First-principles data

| formula | symmetry | case | observed | functional | remark | highest-frequency Γ mode without LO–TO splitting [1/cm] |
|---|---|---|---|---|---|---|
| 4H-ZnS | P63mc | +2.4% uniaxial strain along [11-20] | unstrained ZnS (F-43m): highest zone-centre phonon = 277 cm⁻¹ (Raman scattering at room temperature) | r2SCAN meta-GGA | without LO-TO splitting | 338 |